crystal, space group, system, functional, remark, result, expt.
ZrTi2SnS8, P3m1, -, hybrid DFT (HSE06), -, theoretical Eg^dir 1.420 eV, -
Ni7Al, I4/mmm, -, SevenNet-l3i5 (machine-learned potential), -, lowest ω_opt(Γ) (< 0 if imaginary) 141.3 cm-1, -
NiAu3, I4/mmm, -, DFT (r2SCAN), -, theoretical electronic band gap 0.00 eV, -
NaNbO3, Pm-3m, at 8 GPa, r2SCAN+D3(BJ), doubtful, directional harmonic mean hole mass ⟨1/mh*⟩⁻¹ 1.536 m₀, -
Zr3Ni4Ge2Si2, Immm, -, DFT (r2SCAN), -, DOS within ~0.4 eV of EF 0.377 states/eV per atom, -
WPt4S7Se3, P3m1, -, r2SCAN+rVV10, -, theoretical electronic band gap 0.00 eV, -
Pd3Au2In2, C2/m, -, DFT (PBEsol), -, DOS within ~0.2 eV of EF 0.309 states/eV per atom, -
ZrNiGe, Pnma, +2% uniaxial strain along [010], PBEsol+DMFT, -, largest paramagnetic-state d-shell local moment at long times 0.052 μ_B; largest instantaneous d-electron local moment 1.014 μ_B; effective mass enhancement 1.183, -
Sc4In3S, Cmmm, -, PET-OMAD-S (machine-learned potential), without LO-TO splitting, highest optical phonon frequency at Γ 337 cm-1, -
LaYNi4Ga2, P-6m2, -, SevenNet-0 (machine-learned potential), -, ΔEf -0.54 eV atom⁻¹, -
Pb2HgO2Cl2, C2/m, "+2.4% biaxial strain in the (010) plane, other dimensions held", DSH, -, theoretical electronic band gap 4.09 eV, -
Pb2MgSnSe2S2, Pm, -, PET-MAD-S 1.6 (machine-learned potential), -, Hill shear modulus 25.61 GPa; E_Hill 65.06 GPa; Poisson's ratio from the Hill-averaged bulk and shear moduli 0.270; aggregate compressional wave velocity VP 3.577 km/s; polycrystalline shear wave velocity 2.008 km/s; elastic-constant Debye temperature TD 226.1 K, -
Ag2BiSbO4, C2, -, r2SCAN+D3(BJ), -, directional harmonic mean hole mass ⟨1/mh*⟩⁻¹ 1.878 m₀, -
TiNiGe, P-62m, +0.8% biaxial strain in the (10-10) plane, optPBE-vdW, -, mean atomic volume 14.3 Å³ per atom, -
AgAlTiO4, I-4, -, DFT (r2SCAN), -, mean atomic volume 15.1 Å³ per atom, -
FePdSb, P4/nmm, spins parallel, DFT (PBEsol), -, magnetization M 0.81 μB/atom, -
LiP3O8, C2/m, -, SCAN+rVV10, doubtful: it relaxed to a cell whose proportions differ from the given one's by over 8%, 50th-percentile optical transition energy 13.74 eV, -
CaAuP, I-4m2, -, hybrid DFT (HSE06), without LO-TO splitting, highest optical phonon frequency at Γ 380 cm-1, -
Y8Te3, C2/m, +1% biaxial strain in the (100) plane, DFT (PBEsol), -, DOS within ~0.4 eV of EF 1.087 states/eV per atom; E_strained − E_unstrained 1.761 meV per atom; half-trace of the in-plane stress tensor (compression negative) 0.977 GPa, -
Pb5Zn2Se2Te5, R3m, -, hybrid DFT (HSE06), -, theoretical electronic band gap 0.61 eV, -
cadmium silicon arsenide, Pmn2_1, -, PET-OMat-S (machine-learned potential), -, energy relative to the I-42d ordering 75.11 meV per atom, -
RbSeO4F, P-1, -, hybrid DFT (HSE06), -, theoretical electronic band gap 5.28 eV, -
TiWNi2Si2, P2_1/m, -, DFT (r2SCAN), -, reflectance R at λ = 589 nm 52.33 %; refractive index at 589 nm 3.582; extinction coefficient k at 589 nm 3.010; refractive index at 193 nm 1.897; extinction coefficient k at 193 nm 2.021, -
PdTe5, Cmmm, -, AM05, doubtful: it includes the strain energy of another functional's geometry, ΔEf -0.14 eV atom⁻¹, -
Ba2Pd2SeS3, Ima2, -, MACE-MPA-0+D3(BJ) (machine-learned potential), -, bulk elastic modulus 46 GPa, -
As2Ga2S3Te3, R3m, -, mBEEF, -, DOS within ~0.2 eV of EF 0.134 states/eV per atom, -
RuCu3Ga5, I-4m2, -, DFT (r2SCAN), -, crystal density 7.619 g cm⁻³; average nearest-neighbor distance ⟨dNN⟩ 2.420 angstrom; length of lattice vector a 3.919 angstrom; length of lattice vector c 18.18 angstrom; average distance from the Ga site to its first coordination shell 2.689 angstrom, -
Zr5Al3, I4/mcm, "-2.25% uniaxial strain along [001], other dimensions held", DFT (r2SCAN), "doubtful: the average over energy may be far from the value at the Fermi level itself, and can even change the other way", DOS within ~0.4 eV of EF 1.022 states/eV per atom, -
orthorhombic copper zinc silicon sulfide, -, +4.5% uniaxial strain along [010], DFT (r2SCAN), -, length of lattice vector a 7.184 angstrom; unit cell dimension b 6.699 angstrom; length of lattice vector c 6.063 angstrom; crystal density 3.970 g cm⁻³; average nearest-neighbor distance ⟨dNN⟩ 2.209 angstrom; minimum distance from Si to its nearest neighbors 2.145 angstrom, "Cu2ZnSiS4 (Pmn21): a = 7.437, b = 6.4, c = 6.139 Å (296 K, diffraction, on the paper's own axes); unstrained Cu2ZnSiS4 (orthorhombic wurtz-stannite, Pmn21): density 3.97 g/cm³ (calculated from X-ray cell)"
Co5CuAl6, Cmmm, -, BLYP, -, magnetization M 0.06 μB/atom, -
epsilon-indium sulfide, -, +1.8% shear strain between [11-20] and [1-100], DFT (r2SCAN), -, directional harmonic mean hole mass ⟨1/mh*⟩⁻¹ 0.699 m₀; E_strained − E_unstrained 0.664 meV per atom; shear stress σs 0.513 GPa, -
Ta5Ag3, C2/m, on the lattice of Mo5Ag3, WC, -, DOS within ~0.2 eV of EF 0.757 states/eV per atom, -